With DFT (r2SCAN), we obtain for vanadium monoselenide (VSe) in Cmcm an a-axis lattice constant of 3.842 Å, a lattice parameter b of 6.371 Å, a c of 6.035 Å, a density of 5.841 g/cm³ and an avg. NN distance r_NN of 2.637 Å.

With DFT (r2SCAN), we obtain for YRh2GaGe in P4/nmm an a-axis lattice constant of 4.114 Å, a c of 10.35 Å, a density of 8.285 g/cm³ and an avg. NN distance r_NN of 2.585 Å.

With DFT (r2SCAN), we obtain for IrRuRh4Ni2Al8 in Imm2 an a-axis lattice constant of 5.918 Å, a lattice parameter b of 8.360 Å, a c of 8.362 Å, a density of 8.334 g/cm³ and an avg. NN distance r_NN of 2.541 Å.

Calculations on SrCu2O3 in Pmmn (-2% uniaxial strain along [001]) with DFT-PBEsol yield an a-axis lattice constant of 3.925 Å, a lattice parameter b of 11.46 Å, a c of 3.430 Å, a density of 5.654 g/cm³, an avg. NN distance r_NN of 2.005 Å and a shortest center-to-vertex distance in the Cu coordination polyhedron of 1.884 Å.

With DFT (r2SCAN), we obtain for HfZr7C4N in R3m an a-axis lattice constant of 6.627 Å, a c of 16.13 Å, a density of 7.141 g/cm³ and an avg. NN distance r_NN of 2.286 Å.

With r²SCAN+rVV10, we obtain for Li2MoTe4 in I-42m (at 2 GPa) an a-axis lattice constant of 6.245 Å, a c of 10.50 Å, a density of 5.030 g/cm³, an avg. NN distance r_NN of 2.578 Å, a shortest center-to-vertex distance in the Mo coordination polyhedron of 2.534 Å and a longest Mo bond length in the first coordination shell of 2.534 Å.

With DFT (r2SCAN), we obtain for Sc2PtCu2 in I4/mmm ([110] axis strained uniaxially by -1.6%) an a-axis lattice constant of 3.298 Å, a c of 14.61 Å, a density of 8.611 g/cm³, an avg. NN distance r_NN of 2.663 Å, a shortest center-to-vertex distance in the Pt coordination polyhedron of 2.797 Å and a longest Pt bond length in the first coordination shell of 3.298 Å.

Calculations on MnFePtNi in Imm2 with DFT-PBEsol yield an a-axis lattice constant of 3.616 Å, a lattice parameter b of 3.663 Å, a c of 7.295 Å, a density of 12.53 g/cm³ and an avg. NN distance r_NN of 2.556 Å.

With DFT (r2SCAN), we obtain for disilver trioxide (Ag2O3) in Fdd2 (+1% (100) biaxial strain) an a-axis lattice constant of 10.43 Å, a lattice parameter b of 13.05 Å, a c of 3.718 Å, a density of 6.925 g/cm³, an avg. NN distance r_NN of 1.987 Å and a shortest center-to-vertex distance in the Ag coordination polyhedron of 1.962 Å. In the lab, Ag2O3 (Fdd2) shows a = 10.49, b = 12.869, c = 3.664 Å (diffraction, on the paper's own axes). In the lab, unstrained Ag2O3 (Fdd2) shows a density of 7.084 g/cm³.

Calculations on LaIrCu in Imma with DFT (r2SCAN) yield an a-axis lattice constant of 5.019 Å, a lattice parameter b of 5.678 Å, a c of 7.723 Å, a density of 11.91 g/cm³ and an avg. NN distance r_NN of 2.752 Å.

Calculations on Ge6Se5Te in C2/m (at 2 GPa) with DFT (r2SCAN) yield an a-axis lattice constant of 13.14 Å, a lattice parameter b of 3.986 Å, a c of 11.32 Å, a density of 5.916 g/cm³, an avg. NN distance r_NN of 2.686 Å and a shortest center-to-vertex distance in the Ge coordination polyhedron of 2.620 Å.

With DFT-PBEsol, we obtain for NbFeIr2 in P4/mmm an a-axis lattice constant of 3.830 Å, a c of 3.771 Å, a density of 16.00 g/cm³ and an avg. NN distance r_NN of 2.688 Å.